Calculated properties

Calculations on trigonal PuNaCsCl₆ (P-31c, #163) with r2SCAN+rVV10 shifted to the HSE06 gap yield a refractive index for 589 nm light polarised normal to the c axis of 1.66 and a refractive index at 589 nm for light polarized along c of 1.64.
Calculations on c-Zr₃N₄ with DFT (r2SCAN) yield a G-modulus of 110 GPa, a Young's modulus of 277 GPa, a negative ratio of transverse to axial strain of 0.26, a theoretical density of 7.03 g cm⁻³, a bulk modulus B of 194 GPa and a universal elastic anisotropy index of 0.07. Experiment gives it a density of 7.15 g/cm³ (cubic (c-Zr3N4)) and a bulk modulus of 217 GPa (give or take 20, corrected for porosity, by picosecond laser ultrasonics, on a porous, oxygen-bearing polycrystal). Experiment gives Zr3N4 (Pnma) a Young's modulus of 171.5 GPa (film, mean of five paired hardness and modulus readings).